DFT results

Formula, Symmetry, Case, Functional, Remark, Result, experiment
Mn4FeGe, Cmmm, -, r²SCAN with spin-orbit coupling in second variation, -, orbital moment mL of the most magnetic atom calculated with r²SCAN 0.006 μB, -
Sr3LaWN5, P2/c, -, DFT-r2SCAN, -, volume 18 A^3/atom, -
MoCoPt2, Pmma, -, DFT-r2SCAN, -, volume 14 A^3/atom, -
Mg2Cr5C3, R-3m, -, DFT-r2SCAN, -, volume 13 A^3/atom, -
Hf3Ta3Bi2, R32, (0001) facet, DFT-r2SCAN, -, surface energy 1.4 J/m2, -
SiO2, Pnma, -, DFT-r2SCAN, -, elastic shear modulus 71 GPa; Young's modulus 140 GPa, "SiO2 (amorphous, fused silica): shear modulus = 32 GPa; SiO2 (amorphous, vitreous): Young's modulus = 73 GPa (298 K)"
MoAsO4, Cc, -, "r²SCAN+DMFT on the frontier bands at 600 K, paramagnetic", -, long-lived local moment from DMFT on the frontier bands 0.90 μB, -
Sr4ON2, Pnma, -, DFT-r2SCAN, -, volume 20 A^3/atom, -
GdBi3O6, I-42m, -, r²SCAN+rVV10, the magnetic order is undecided, maximum local moment m_max 6.86 μB; saturation magnetic polarisation Js 0.00 T; E(lowest non-FM order) − E(FM) -1 meV per magnetic atom, -
NiW2O7, Pa-3, -, r²SCAN+U+rVV10, -, D_calc 5.36 g/cm3; energy relative to competing phases 167 meV per atom, -
RuNF2, P2_1/c, -, r²SCAN+rVV10, -, volume 12 A^3/atom, -
Chevrel-phase SnMo6S8, -, -, r²SCAN+rVV10, -, elastic shear modulus 14 GPa; Young's modulus 38 GPa, -
ScNi3H, Pm-3m, "(1 1 1) facet, treated as non-magnetic", DFT-PBEsol, -, surface energy 1.5 J/m2, -
Ge3MoN3, P-3m1, -, DFT-r2SCAN, -, volume 13 A^3/atom, -
Sc4NbS8, R-3m, -, DFT-r2SCAN, -, bulk modulus B 64 GPa, -
Al2Ge2O7, P2/m, -, DFT-r2SCAN, -, volume 10 A^3/atom, Al2Ge2O7 (C2/c): volume = 11.39 Å³/atom (diffraction)
Zn2CrS4, P1, -, r²SCAN+rVV10, -, formation energy -0.9 eV per atom, -
Cu2O(SeO4), C2/c, -, r²SCAN+U, -, elastic shear modulus 36 GPa; Young's modulus 97 GPa, -
InAlAs2, Pna2_1, -, G₀W₀@r²SCAN (with r²SCAN's spin-orbit coupling added), -, "calculated min. direct gap (G0W0, incl. SOC) 1.75 eV; calculated minimum direct gap minus fundamental gap from G0W0 with spin-orbit coupling 0.00 eV", -
Sr2Mo2O7, R3m, -, DFT-r2SCAN, -, net magnetization 0.2 μB per atom, -
P2S5, P31m, -, TASK, -, calculated min. direct gap minus Eg (TASK mGGA) 0.26 eV, -
AlMo3O6, C2/m, -, DFT-r2SCAN, -, formation energy -2.1 eV per atom, -
Cs7Sn7SbSe12, R3, (10-11) facet, r²SCAN+rVV10, -, surface energy 0.2 J/m2, -
V9Mn12InGa2, I4/mmm, -, DFT-r2SCAN, -, formation energy -0.2 eV per atom, -
Rh(NO2)3, P6_3, -, DFT-HSE06, -, calculated minimum direct band gap 4.80 eV, -
CaB2O4, P2_1/c, -, DFT-r2SCAN, -, elastic shear modulus 107 GPa; Young's modulus 265 GPa, -
Rh2CdZn, Fm-3m, -, DFT-r2SCAN, -, calculated energy band gap 0.0 eV, -
Os3IrB4, P-6m2, -, DFT-r2SCAN, -, elastic shear modulus 188.4 GPa; Young's modulus 482 GPa, -
BaIn2Bi2, R-3m, -, r²SCAN+rVV10, -, volume 37 A^3/atom, -
Cu9Ge, R-3, -, DFT-r2SCAN, -, D_calc 9.08 g/cm3; energy relative to competing phases 5 meV per atom; cohesive energy Ec 3.89 eV per atom; electronic density of states at the Fermi level N(EF) 0.28 per eV per atom, -
Ba3In2Sb4, Pnma, treated as non-magnetic, DFT-r2SCAN, -, formation energy -0.8 eV per atom, -
BiNi2TiO6, R-3, -, r²SCAN+U+rVV10, -, formation energy -1.8 eV per atom, -